{"formula": "lead(II) iodate", "sg": "Pbcn", "xc": "r²SCAN+rVV10", "remark": "without LO-TO splitting", "highest zone-center phonon frequency [cm⁻¹]": 785}
{"formula": "K2BiF5", "sg": "Pnma", "xc": "r²SCAN", "remark": "without LO-TO splitting", "highest zone-center phonon frequency [cm⁻¹]": 441}
{"formula": "Bi2CoHf6", "sg": "P-62m", "xc": "r²SCAN", "remark": "without LO-TO splitting", "highest zone-center phonon frequency [cm⁻¹]": 199}
{"formula": "VBa3S5", "sg": "Pnma", "xc": "r²SCAN+rVV10", "remark": "without LO-TO splitting", "highest zone-center phonon frequency [cm⁻¹]": 493}
{"formula": "GeSi2As3", "sg": "C2/m", "xc": "r²SCAN+rVV10", "remark": "without LO-TO splitting", "highest zone-center phonon frequency [cm⁻¹]": 508}
{"formula": "Ba4Si2Te5Se3", "sg": "P1", "xc": "r²SCAN+rVV10", "remark": "without LO-TO splitting", "highest zone-center phonon frequency [cm⁻¹]": 410}
{"formula": "strontium sulfate", "sg": "P21/c", "xc": "r²SCAN", "remark": "without LO-TO splitting", "highest zone-center phonon frequency [cm⁻¹]": 1171, "experimental value": "SrSO4 (Pnma): highest zone-centre phonon 1190 cm⁻¹ (295 K, Raman spectroscopy)"}
{"formula": "SnInF4", "sg": "P-1", "xc": "r²SCAN", "remark": "has imaginary modes; without LO-TO splitting", "highest zone-center phonon frequency [cm⁻¹]": 546}
{"formula": "PdLaSb", "sg": "P63/mmc", "xc": "r²SCAN+rVV10", "remark": "has imaginary modes; without LO-TO splitting", "highest zone-center phonon frequency [cm⁻¹]": 187}
{"formula": "Ho2Cu2In", "sg": "P4/mbm", "xc": "r²SCAN", "remark": "without LO-TO splitting", "highest zone-center phonon frequency [cm⁻¹]": 186}
{"formula": "KLi2(OH)3", "sg": "P21/m", "xc": "r²SCAN+rVV10", "remark": "without LO-TO splitting", "highest zone-center phonon frequency [cm⁻¹]": 3736}
{"formula": "Ba2MoO5", "sg": "P1", "xc": "r²SCAN", "remark": "without LO-TO splitting", "highest zone-center phonon frequency [cm⁻¹]": 891}
{"formula": "LiKSi2O5", "sg": "P21", "xc": "r²SCAN", "remark": "without LO-TO splitting", "highest zone-center phonon frequency [cm⁻¹]": 1099}
{"formula": "AgTaO3", "sg": "R-3c", "xc": "r²SCAN", "remark": "has imaginary modes; without LO-TO splitting", "highest zone-center phonon frequency [cm⁻¹]": 927}
{"formula": "cesium tetrathioantimonate", "sg": "Pnma", "xc": "r²SCAN+rVV10", "remark": "without LO-TO splitting", "highest zone-center phonon frequency [cm⁻¹]": 394}
{"formula": "VCr3GaSe8", "sg": "R3m", "xc": "r²SCAN", "remark": "has imaginary modes; without LO-TO splitting", "highest zone-center phonon frequency [cm⁻¹]": 290}